{"formula": "BaZnTiSe4", "sg": "P4/nbm", "case": "(100) surface, 4.1 Å film", "xc": "HSE06", "calculated smallest direct gap [eV]": 3.070}
{"formula": "GaTiZn(11-20) slab", "sg": "P6_3/mmc", "case": "8.4 Å thick film", "xc": "mBEEF", "density of states within about 0.2 eV of the Fermi level [states/eV per atom]": 0.638}
{"formula": "MgPd4Sn2", "sg": "R-3m", "xc": "HISS", "density of states within about 0.2 eV of the Fermi level [states/eV per atom]": 0.349}
{"formula": "BC2V6", "sg": "R-3", "xc": "PET-MAD-S 1.6 (machine-learned potential)", "transverse speed of sound in a polycrystal [km/s]": 4.246, "elastic Debye temperature [K]": 634.1}
{"formula": "PtSi2", "sg": "Pnnm", "case": "(110) surface, 12.3 Å film", "xc": "r2SCAN+SOC", "density of states within about 0.2 eV of the Fermi level [states/eV per atom]": 0.289}
{"formula": "BiSb3Te6", "sg": "Imm2", "measured": "BiSb3Te6 (alloy, R-3m): band gap 0.17 eV (FTIR absorption edge)", "xc": "HSE06", "calculated band gap [eV]": 0.00}
{"formula": "As2Cs4Zn(11-20) slab", "sg": "R-3m", "case": "12.3 Å thick film", "xc": "HISS+SOC", "electron affinity [eV]": 1.55}
{"formula": "GaPSr(110) slab", "sg": "Pnma", "case": "7.7 Å thick film", "xc": "PBEsol+D3", "work function [eV]": 2.80}
{"formula": "IrMnPt2", "sg": "P4/mmm", "case": "neutral Mn(Ir), calculated in a cell of 32 atoms", "xc": "HSE06", "remark": "doubtful: the run may have ended in a false, metastable or unconverged electronic or spin state", "net spin moment of the cell [μB]": 5.058}
{"formula": "Al2AsGaIn3P5", "sg": "Cm", "xc": "PET-OMAD-S (machine-learned potential)", "energy of formation [eV/atom]": -0.33}
{"formula": "copper cadmium germanium selenide", "sg": "Fmm2", "xc": "PBEsol", "volume [Å³/atom]": 22.6}
{"formula": "Ru2RhAl3", "sg": "P4/mmm", "xc": "r2SCAN+SOC", "density of states within about 0.4 eV of the Fermi level [states/eV per atom]": 0.551}
{"formula": "CoFe2Ge8Ni", "sg": "Immm", "xc": "optB88-vdW", "remark": "doubtful: it includes the strain energy of another functional's geometry", "energy of mixing from FeCoGe4 and FeNiGe4 in the Cmmm structure [meV/atom]": -3.230}
{"formula": "AsPd3Se(100) slab", "sg": "C2/m", "case": "15.3 Å thick film", "xc": "PET-OMAD-S (machine-learned potential)", "surface energy [J/m2]": 0.54}
{"formula": "Hg2S3Zn", "sg": "C2", "case": "Ga(Hg), 12.5% Ga doping", "xc": "rVV10", "remark": "doubtful: the moment doesn't fit the electron count, so bands are partly filled on this k-mesh", "net spin moment of the cell [μB]": 0.707, "largest spin moment on one atom [μB]": 0.121}
{"formula": "Ag2Au3", "sg": "P4/m", "case": "neutral Va(Au) (next to 8 Ag and 4 Au), Au-rich environment, 30 atoms per supercell", "xc": "HSE06", "remark": "doubtful: it includes the strain energy of another functional's geometry", "defect formation energy [eV]": 0.89}
{"formula": "InPd2", "sg": "C2/m", "case": "neutral Va(Pd) (next to 6 In and 6 Pd), calculated in a cell of 36 atoms", "xc": "HSE06", "density of states within about 0.4 eV of the Fermi level [states/eV per atom]": 0.267}
{"formula": "AgCuHf2", "sg": "P4mm", "case": "Ni(Ag), on 1 of 8 sublattice sites", "xc": "r2SCAN+rVV10", "density of states within about 0.4 eV of the Fermi level [states/eV per atom]": 0.502}
{"formula": "AsSbSiZn", "sg": "I2_12_12_1", "xc": "PBEsol", "bulk modulus [GPa]": 64}
{"formula": "Pt5Ti3(110) slab", "sg": "P4/mmm", "case": "4.7 Å thick film", "xc": "PBEsol", "work function [eV]": 4.60}
{"formula": "NbV5(10-10) slab", "sg": "P-3m1", "case": "3.7 Å thick film", "xc": "r2SCAN", "surface energy [J/m2]": 2.78}
{"formula": "FeTa4Zn", "sg": "P4/mcc", "xc": "r2SCAN", "density of states within about 0.4 eV of the Fermi level [states/eV per atom]": 0.981}
{"formula": "HfZrAsP", "sg": "P-3m1", "case": "neutral Zr vacancy, 32-atom cell, from the pure elements", "xc": "PBEsol", "remark": "doubtful", "defect formation energy [eV]": 4.24}
{"formula": "BaGe3Ir", "sg": "I4mm", "case": "Pb(Ge) (4-fold site), on 1 of 15 sublattice sites", "xc": "SG4", "density of states within about 0.4 eV of the Fermi level [states/eV per atom]": 0.395}
{"formula": "AsNV3(110) slab", "sg": "Cmcm", "case": "5.9 Å thick film", "measured": "bulk AsNV3 (filled Re3B type, Cmcm): band gap 0 eV (a metal, no gap)", "xc": "r2SCAN", "calculated band gap [eV]": 0.00}
{"formula": "Au3Cu2Pd3", "sg": "Immm", "xc": "PET-MAD-S 1.6 (machine-learned potential)", "remark": "without LO-TO splitting", "top optical phonon [cm-1]": 201}
{"formula": "AuLa", "sg": "Pnma", "xc": "r2SCAN", "volume [Å³/atom]": 27.6}
{"formula": "americium phosphide", "sg": "Fm-3m", "case": "neutral Va(P), calculated in a cell of 32 atoms", "xc": "r2SCAN", "density of states within about 0.4 eV of the Fermi level [states/eV per atom]": 2.034, "spin polarisation near the Fermi level [%]": 98.16, "net spin moment of the cell [μB]": 99, "largest spin moment on one atom [μB]": 6.038}
{"formula": "AuCu4Sc5(110) slab", "sg": "P4/mmm", "case": "9.2 Å thick film", "xc": "LDA", "density of states within about 0.2 eV of the Fermi level [states/eV per atom]": 0.983}
{"formula": "Ga3MgPt(100) slab", "sg": "I4mm", "case": "3.8 Å thick film", "xc": "HSE06", "density of states within about 0.2 eV of the Fermi level [states/eV per atom]": 0.367}
{"formula": "FeLaP2Ru", "sg": "I-4m2", "xc": "mTASK", "calculated band gap [eV]": 0.00}
{"formula": "A15 V3Pd", "sg": "Pm-3n", "case": "Ru substituting for Pd, 1 in 8", "xc": "PBEsol", "density of states within about 0.4 eV of the Fermi level [states/eV per atom]": 1.244}